{"formula": "2H-molybdenum(IV) telluride", "case": "uniaxial strain ε = +0.5% along [112̄0]", "experiment": "unstrained MoTe2 (P63/mmc): smallest direct gap 1.03 eV (room-temperature photoluminescence)", "xc": "optB86b-vdW", "computed lowest direct band-gap energy E_dir [eV]": 0.981}
{"formula": "MgZnSi2As4", "sg": "I-4", "xc": "TM", "computed lowest direct band-gap energy E_dir [eV]": 1.123}
{"formula": "ordered HfGe₀.₂₅Sn₀.₇₅", "sg": "P4̄3m", "case": "keeping the Pb₄GeSn₃ lattice", "xc": "HSE06 hybrid DFT", "computed lowest direct band-gap energy E_dir [eV]": 0.572}
{"formula": "TiSnPtS6", "sg": "R3", "case": "at 8 GPa", "xc": "HSE06+D3(BJ)", "computed lowest direct band-gap energy E_dir [eV]": 0.884}
{"formula": "MgS₂", "sg": "Pa3̄", "case": "(001)-plane biaxial strain: +2%, cell clamped out of plane", "xc": "GW (G0W0@r2SCAN)", "computed lowest direct band-gap energy E_dir [eV]": 4.505}
{"formula": "LuAlB₂O₆", "sg": "R3̄", "xc": "HSE06 hybrid DFT", "computed lowest direct band-gap energy E_dir [eV]": 7.888}
{"formula": "2H-SnS2", "sg": "P-3m1", "experiment": "smallest direct gap 2.88 eV (CdI2 type (C6), direct transition, optical absorption)", "xc": "DFT-LDA", "computed lowest direct band-gap energy E_dir [eV]": 1.531}
{"formula": "CdZnSSe", "sg": "R3m", "experiment": "Cd0.5Zn0.5S0.5Se0.5 (wurtzite, P63mc): band gap 2.45 eV (film, 300 K, optical transmission)", "xc": "r2SCAN meta-GGA", "computed lowest direct band-gap energy E_dir [eV]": 1.633}